DFT results

Sb4Se3Te3 [C2/m] by rev-vdW-DF2 -> V/N 31.4 Å^3/atom
RhCuAl2 [P2/m] by r²SCAN -> D(E) averaged from about 0.2 eV below to about 0.2 eV above E_F 0.316 states/eV per atom, average band velocity magnitude at E_F 7.362 10⁵ m/s
ordered In0.5Ga0.25Al0.25P [Cm] by PET-OMat-S (machine-learned potential) -> V/N 23.5 Å^3/atom
ZnO [P63/mmc] by PBE+D4 -> V/N 14.2 Å^3/atom; vs measured: ZnO (P63mc): volume 11.80 Å³/atom (diffraction)
Ga3AlAs4 [P-4m2] by PBEsol -> mean NN distance 2.454 Å, cell length a 4.013 Å, unit-cell parameter c 11.31 Å, avg. NN distance at the As site (4 neighbors) 2.455 Å
PdAuSn8 [C222] by PET-MAD-S 1.6 (machine-learned potential) -> lowest zone-center optical phonon frequency (negative if imaginary) 41.84 cm-1
AlBAs2 [Cmm2] by rev-vdW-DF2 -> formation energy 0.40 eV atom⁻¹
Au2Ag3In3 [Pmm2] by PBEsol -> distance from In to its farthest first-shell neighbor 3.146 Å
ordered Hf0.5Zr0.5N [P-3m1], ordered P-3m1 structure with 25% unlike-atom pairs by PBE -> V/N 11.9 Å^3/atom
CoCl2, 2D slab by PBEsol -> cell length a 3.421 Å, mean NN distance 2.387 Å, thickness d from the bottommost to the topmost atom 2.680 Å
trigonal GeSb4Te7, under biaxial strain of +3% in the (0001) plane by rev-vdW-DF2 -> energy relative to the unstrained structure 11.41 meV/atom, mean biaxial stress (tension positive) 1.902 GPa
CuVTeSe [Pmm2] by MACE-MPA-0 (machine-learned potential) (remark: doubtful: it relaxed to a cell whose proportions differ from the given one's by over 8%) -> bulk modulus B_0 46 GPa
CuZnSn2O6 [R3] by PBE -> V/N 11.9 Å^3/atom
AuSn8Sb [C222] by LAK -> V/N 30.9 Å^3/atom
LaLuO3 [P3m1], under biaxial strain of +0.75% in the (0001) plane by PW91 -> V/N 15.0 Å^3/atom
Ga4Sb3Bi [P-4m2] by HSE06 (remark: doubtful: the k-mesh, or the interpolation on it, may be too coarse) -> calculated energy gap 0.16 eV
Sr2MnAlO6 [P4/mmm], lattice parameters set to Sr2MnFeO6 values by revPBE -> calculated energy gap 0.00 eV
spinel CdIn2O4 [Fd-3m] by optB88-vdW -> average electron effective mass 0.16 m₀
H4CoO2BrCl [Cm], no spin by TPSS -> V/N 12.8 Å^3/atom
La3Pt2 [R-3] by SCAN (remark: doubtful: it includes the strain energy of another functional's geometry) -> formation energy -1.18 eV atom⁻¹
Ag3AuCu2Sn2 [Amm2], pressurized to 20 GPa by PBE+D3 -> D(E) averaged from about 0.2 eV below to about 0.2 eV above E_F 0.246 states/eV per atom
MoRu [Pm-3m] by PBE -> D(E) averaged from about 0.2 eV below to about 0.2 eV above E_F 1.837 states/eV per atom, average band velocity magnitude at E_F 3.622 10⁵ m/s, degree of spin polarisation around E_F 20.76 %, largest atomic spin magnetic moment 0.431 μB, relative energy vs. the P-3m1 polymorph 222.0 meV/atom
Gd3CSb [Pm-3m] by LDA (VWN) -> magnetization M 4.23 μB per atom
Ag2Ga2Se3Te [P3m1] by PBE+D3(BJ) -> formation energy -0.05 eV atom⁻¹